PtZrGe in Pnma, compare: structure by LDA → LDA equilibrium volume 16.44 Å^3/atom, LDA formation energy -1.072 eV atom⁻¹; vs observed: volume 16.91 Å³/atom (295 K, diffraction)
WTaSi4 in P6222, compare: mixture by LDA → LDA equilibrium volume 13.55 Å^3/atom, LDA formation energy -0.471 eV atom⁻¹
TaSiSb in P4/nmm, compare: mixture by LDA → LDA equilibrium volume 17.54 Å^3/atom, LDA formation energy -0.389 eV atom⁻¹
CuPt in Pm-3m, compare: structure by LDA → LDA equilibrium volume 12.83 Å^3/atom, LDA formation energy -0.087 eV atom⁻¹
IrLaSb in Pnma, compare: mixture by LDA → LDA equilibrium volume 22.17 Å^3/atom, LDA formation energy -0.879 eV atom⁻¹
AgCdInS3 in P1, compare: mixture by LDA → LDA equilibrium volume 23.32 Å^3/atom, LDA formation energy -0.490 eV atom⁻¹
BaLiHTe in P3m1, compare: mixture by LDA → LDA equilibrium volume 21.69 Å^3/atom, LDA formation energy -1.195 eV atom⁻¹
Al7Cu16Nd6 in Fm-3m, compare: mixture by LDA (remark: 4f levels left out) → LDA equilibrium volume 15.86 Å^3/atom, LDA formation energy -0.306 eV atom⁻¹